{"formula": "AgInCuSn", "sg": "Pm", "case": "-1% uniaxial deformation along [001]", "xc": "GGA-PBEsol", "lattice constant a [Å]": 5.523, "lattice constant b [Å]": 4.246, "lattice constant c [Å]": 6.648, "density [g/cm³]": 8.629, "mean distance to the nearest neighbour [Å]": 2.699, "shortest distance from Ag to its first shell of neighbours [Å]": 2.674}
{"formula": "HfSnS₄", "sg": "Cmmm", "case": "biaxially strained by +1% in the (001) plane", "xc": "GGA-PBE", "lattice constant a [Å]": 8.644, "lattice constant b [Å]": 8.799, "lattice constant c [Å]": 3.736, "density [g/cm³]": 4.972, "mean distance to the nearest neighbour [Å]": 2.522, "shortest distance from Hf to its first shell of neighbours [Å]": 2.512}
{"formula": "Ti₅NbC₃N₃", "sg": "P3m1", "case": "-3% uniaxial deformation along [11̄00]", "xc": "GGA-PBE", "lattice constant a [Å]": 2.986, "lattice constant c [Å]": 15.13, "density [g/cm³]": 5.729, "mean distance to the nearest neighbour [Å]": 2.117, "shortest distance from Ti to its first shell of neighbours [Å]": 2.098, "longest distance from Ti to its first shell of neighbours [Å]": 2.168}
{"formula": "Ge5SSeTe3", "sg": "Cm", "case": "+2% uniaxial strain along [010]", "xc": "GGA-PBE", "lattice constant a [Å]": 7.493, "lattice constant b [Å]": 4.183, "lattice constant c [Å]": 16.65, "density [g/cm³]": 5.499, "mean distance to the nearest neighbour [Å]": 2.683, "shortest distance from Se to its first shell of neighbours [Å]": 2.633}
{"formula": "CaSn", "sg": "Cmcm", "case": "+2% uniaxial deformation along [001]", "xc": "GGA-PBE", "lattice constant a [Å]": 4.790, "lattice constant b [Å]": 11.55, "lattice constant c [Å]": 4.479, "density [g/cm³]": 4.255, "mean distance to the nearest neighbour [Å]": 3.117, "shortest distance from Ca to its first shell of neighbours [Å]": 3.259, "experimental value": "CaSn (base-centered orthorhombic Cmcm): a = 4.81, b = 11.54, c = 4.35 Å (single crystal, single-crystal X-ray diffraction, on the paper's own axes)"}
{"formula": "LiAgPbN₂", "sg": "P4̄m2", "xc": "GGA-PBEsol", "lattice constant a [Å]": 3.836, "lattice constant c [Å]": 5.021, "density [g/cm³]": 7.865, "mean distance to the nearest neighbour [Å]": 2.253}
{"formula": "HfSnSi₂O₈", "sg": "I4̄m2", "case": "biaxially strained by -1.2% in the (001) plane", "xc": "GGA-PBE", "lattice constant a [Å]": 6.529, "lattice constant c [Å]": 6.103, "density [g/cm³]": 6.145, "mean distance to the nearest neighbour [Å]": 1.716, "shortest distance from Si to its first shell of neighbours [Å]": 1.637, "longest distance from Si to its first shell of neighbours [Å]": 1.643}
{"formula": "InGaN2", "sg": "P-4m2", "xc": "GGA-PBEsol", "lattice constant a [Å]": 3.336, "lattice constant c [Å]": 4.784, "density [g/cm³]": 6.628, "mean distance to the nearest neighbour [Å]": 2.014, "shortest distance from Ga to its first shell of neighbours [Å]": 1.972, "longest distance from Ga to its first shell of neighbours [Å]": 1.972}
{"formula": "YFeTeO₆", "sg": "P3̄1c", "xc": "PBE+U", "lattice constant a [Å]": 5.209, "lattice constant c [Å]": 9.794}
{"formula": "27R-SiC", "case": "biaxially strained by +1% in the (0001) plane", "xc": "GGA-PBEsol", "lattice constant a [Å]": 3.111, "lattice constant c [Å]": 67.90, "density [g/cm³]": 3.159, "mean distance to the nearest neighbour [Å]": 1.895, "shortest distance from Si to its first shell of neighbours [Å]": 1.892, "longest distance from Si to its first shell of neighbours [Å]": 1.901, "experimental value": "unstrained SiC (27R, R3m): a = 3.08, c = 68 Å, density 3.21 g/cm³"}
{"formula": "beta-NaS", "sg": "P63/mmc", "case": "+2% biaxial strain in the (0001) plane", "xc": "r²SCAN", "lattice constant a [Å]": 4.532, "lattice constant c [Å]": 10.10, "density [g/cm³]": 2.036, "mean distance to the nearest neighbour [Å]": 2.530, "shortest distance from S to its first shell of neighbours [Å]": 2.151, "longest distance from S to its first shell of neighbours [Å]": 2.151, "experimental value": "unstrained NaS (β, Li2O2 type, P63/mmc): a = 4.494, c = 10.228 Å (X-ray diffraction), density 2.05 g/cm³"}
{"formula": "NiFe2MoO6", "sg": "R3", "xc": "PBE+U", "lattice constant a [Å]": 5.253, "lattice constant c [Å]": 13.89}
{"formula": "PtPd2NiSi2", "sg": "P-4m2", "xc": "GGA-PBEsol", "lattice constant a [Å]": 3.978, "lattice constant c [Å]": 5.505, "density [g/cm³]": 9.966, "mean distance to the nearest neighbour [Å]": 2.408, "shortest distance from Pd to its first shell of neighbours [Å]": 2.386, "longest distance from Pd to its first shell of neighbours [Å]": 2.813}
{"formula": "CoPt3Ni2Cu6", "sg": "Pmm2", "case": "+1.2% biaxial strain in the (100) plane", "xc": "GGA-PBEsol", "lattice constant a [Å]": 2.600, "lattice constant b [Å]": 12.87, "lattice constant c [Å]": 4.436, "density [g/cm³]": 12.79, "mean distance to the nearest neighbour [Å]": 2.558, "shortest distance from Ni to its first shell of neighbours [Å]": 2.567}
{"formula": "InAlPSb", "sg": "Pmm2", "case": "+1% biaxial strain in the (001) plane", "xc": "GGA-PBE", "lattice constant a [Å]": 4.289, "lattice constant b [Å]": 4.358, "lattice constant c [Å]": 6.010, "density [g/cm³]": 4.354, "mean distance to the nearest neighbour [Å]": 2.557, "shortest distance from Sb to its first shell of neighbours [Å]": 2.663}
{"formula": "Mo₃VS₈", "sg": "P6̄m2", "case": "biaxially strained by -1.5% in the (0001) plane", "xc": "PBE+D3(BJ)", "lattice constant a [Å]": 3.099, "lattice constant c [Å]": 24.02, "density [g/cm³]": 4.948, "mean distance to the nearest neighbour [Å]": 2.374, "shortest distance from V to its first shell of neighbours [Å]": 2.331, "longest distance from V to its first shell of neighbours [Å]": 2.331}
{"formula": "Zr3TiSi4", "sg": "Pm", "case": "-1% uniaxial strain along [010]", "xc": "r²SCAN", "lattice constant a [Å]": 5.256, "lattice constant b [Å]": 3.716, "lattice constant c [Å]": 6.929, "density [g/cm³]": 5.324, "mean distance to the nearest neighbour [Å]": 2.562, "shortest distance from Si to its first shell of neighbours [Å]": 2.424}
{"formula": "BaPt5", "sg": "P6/mmm", "xc": "GGA-PBEsol", "lattice constant a [Å]": 5.532, "lattice constant c [Å]": 4.297, "density [g/cm³]": 16.23, "mean distance to the nearest neighbour [Å]": 2.763, "shortest distance from Ba to its first shell of neighbours [Å]": 3.194, "longest distance from Ba to its first shell of neighbours [Å]": 3.502, "experimental value": "a = 5.51, c = 4.34 Å (quoted from Pearson's handbooks), density 16.21 g/cm³ (CaCu5 type, X-ray density, X-ray powder diffraction)"}
{"formula": "Er₁₂Mn₅Pb", "sg": "Immm", "xc": "GGA-PBE", "lattice constant a [Å]": 9.385, "lattice constant b [Å]": 9.539, "lattice constant c [Å]": 9.847}
{"formula": "W₅Mo₂C₇", "sg": "Cm", "case": "+1.2% uniaxial deformation along [001]", "xc": "r²SCAN", "lattice constant a [Å]": 7.567, "lattice constant b [Å]": 2.904, "lattice constant c [Å]": 13.34, "density [g/cm³]": 13.54, "mean distance to the nearest neighbour [Å]": 2.192, "shortest distance from C to its first shell of neighbours [Å]": 2.189}
{"formula": "MnCoPtNi", "sg": "Imma", "case": "biaxially strained by -1% in the (001) plane", "xc": "GGA-PBEsol", "lattice constant a [Å]": 5.163, "lattice constant b [Å]": 7.191, "lattice constant c [Å]": 5.157, "density [g/cm³]": 12.75, "mean distance to the nearest neighbour [Å]": 2.561, "shortest distance from Pt to its first shell of neighbours [Å]": 2.561}
{"formula": "orthorhombic Ag₃Sn", "xc": "GGA-PBE", "lattice constant a [Å]": 4.889, "lattice constant b [Å]": 6.090, "lattice constant c [Å]": 5.219, "density [g/cm³]": 9.454, "mean distance to the nearest neighbour [Å]": 2.980, "shortest distance from Sn to its first shell of neighbours [Å]": 3.002, "experimental value": "a = 4.78, b = 5.968, c = 5.184 Å (diffraction, on the paper's own axes), density 9.83 g/cm³ (aged filings)"}
{"formula": "RuNi₂Ga", "sg": "Fm3̄m", "case": "pressurized to 4 GPa", "xc": "GGA-PBE", "lattice constant a [Å]": 5.817, "density [g/cm³]": 9.723, "mean distance to the nearest neighbour [Å]": 2.519, "shortest distance from Ga to its first shell of neighbours [Å]": 2.519, "longest distance from Ga to its first shell of neighbours [Å]": 2.519, "change in volume [%]": -2.107}
{"formula": "FeCoPdNi", "sg": "Pmmm", "xc": "GGA-PBEsol", "lattice constant a [Å]": 3.559, "lattice constant b [Å]": 3.582, "lattice constant c [Å]": 3.692, "density [g/cm³]": 9.873, "mean distance to the nearest neighbour [Å]": 2.525, "shortest distance from Ni to its first shell of neighbours [Å]": 2.525}
{"formula": "2H β-GaSe", "xc": "PBE+D3(BJ)", "lattice constant a [Å]": 3.777, "lattice constant c [Å]": 15.96, "density [g/cm³]": 5.009, "mean distance to the nearest neighbour [Å]": 2.467, "shortest distance from Ga to its first shell of neighbours [Å]": 2.451, "longest distance from Ga to its first shell of neighbours [Å]": 2.482, "experimental value": "a = 3.75 Å (β), density 5.03 g/cm³ (hexagonal)"}
{"formula": "Hf3Ti4N7", "sg": "Immm", "xc": "GGA-PBE", "lattice constant a [Å]": 3.108, "lattice constant b [Å]": 4.386, "lattice constant c [Å]": 21.76, "density [g/cm³]": 9.238, "mean distance to the nearest neighbour [Å]": 2.159, "shortest distance from N to its first shell of neighbours [Å]": 2.127}
{"formula": "AgCl", "sg": "P6₃mc", "xc": "GGA-PBE", "lattice constant a [Å]": 4.300, "lattice constant c [Å]": 6.925, "density [g/cm³]": 4.292, "mean distance to the nearest neighbour [Å]": 2.618, "experimental value": "AgCl (cerargyrite, Fm-3m): density 5.5 g/cm³ (specific gravity, rounded)"}
{"formula": "Ca₂HfSnO₆", "sg": "I4mm", "case": "pressurized to 6 GPa", "xc": "GGA-PBEsol", "lattice constant a [Å]": 5.640, "lattice constant c [Å]": 8.127, "density [g/cm³]": 6.081, "mean distance to the nearest neighbour [Å]": 2.081, "mean distance from the Ca site to its 4 nearest neighbours [Å]": 2.462}
{"formula": "Ca₂TiCrO₆", "sg": "P4/mmm", "case": "pressurized to 4 GPa", "xc": "GGA-PBE", "lattice constant a [Å]": 3.802, "lattice constant c [Å]": 7.633, "density [g/cm³]": 4.153, "mean distance to the nearest neighbour [Å]": 2.049, "shortest distance from Cr to its first shell of neighbours [Å]": 1.880, "longest distance from Cr to its first shell of neighbours [Å]": 1.901}
{"formula": "Ba₃Ti₂ZrO₉", "sg": "Cmmm", "case": "biaxially strained by -0.8% in the (001) plane", "xc": "r²SCAN", "lattice constant a [Å]": 5.695, "lattice constant b [Å]": 17.08, "lattice constant c [Å]": 4.111, "density [g/cm³]": 6.171, "mean distance to the nearest neighbour [Å]": 2.150, "shortest distance from Ti to its first shell of neighbours [Å]": 1.948}
{"formula": "Pb4SSe3", "sg": "I4/mmm", "case": "+0.75% uniaxial strain along [001]", "xc": "GGA-PBEsol", "lattice constant a [Å]": 6.052, "lattice constant c [Å]": 24.41, "density [g/cm³]": 8.155, "mean distance to the nearest neighbour [Å]": 3.009, "shortest distance from Se to its first shell of neighbours [Å]": 3.026, "longest distance from Se to its first shell of neighbours [Å]": 3.145}
{"formula": "rock-salt YSb", "sg": "Fm3̄m", "xc": "GGA-PBEsol", "lattice constant a [Å]": 6.118, "density [g/cm³]": 6.110, "mean distance to the nearest neighbour [Å]": 3.059, "shortest distance from Y to its first shell of neighbours [Å]": 3.059, "longest distance from Y to its first shell of neighbours [Å]": 3.059, "experimental value": "a = 6.165 Å (single crystal, 293 K, single-crystal X-ray diffraction), density 5.97 g/cm³ (cubic)"}